First-principles data

Crystal & Space group & System & Method & Remark & Result & lab value \\
\hline
orthorhombic TiTaNbMo$_{6}$ (110) surface & #42 & 8.6 Å thin film & r²SCAN & - & density of states within about 0.2 eV of the Fermi level 0.803 states/eV per atom & - \\
AlSb & - & - & SOGGA11 & - & volume 29.4 Å³/atom & volume 28.86 Å³/atom (diffraction) \\
Cs5AuO2Te & P4/mmm & - & r²SCAN & - & volume 39.3 Å³/atom & - \\
monoclinic CsRbCd$_{8}$P$_{4}$Bi$_{2}$ & #12 & - & optPBE-vdW & doubtful: it includes the strain energy of another functional's geometry & energy of mixing from RbCd4P2Bi and CsCd4P2Bi in the R-3m structure 1.889 meV/atom & - \\
LiBa3Ru2O9 & P-3m1 & neutral O vacancy (next to 2 Ru), 30-atom cell & GGA-PBEsol & - & density of states within about 0.4 eV of the Fermi level 0.600 states/eV per atom & - \\
cubic ordered FrCl$_{0.25}$Br$_{0.75}$ & #221 & V$_{\mathrm{Br}}$[0] center, 32-atom supercell, referenced to the pure elements & GGA-PBEsol & - & formation energy 3.89 eV & - \\
monoclinic MnSe$_{2}$O$_{5}$ & #15 & Se$_{\mathrm{i}}$[0] center, 32-site supercell & r²SCAN+rVV10 & - & net spin moment of the cell 20 μB; largest spin moment on one atom 4.358 μB & - \\
PbCdZn6Se8 & P-42m & neutral Li interstitial, 32-atom cell & r²SCAN & - & largest shift of a host atom 0.121 Å & - \\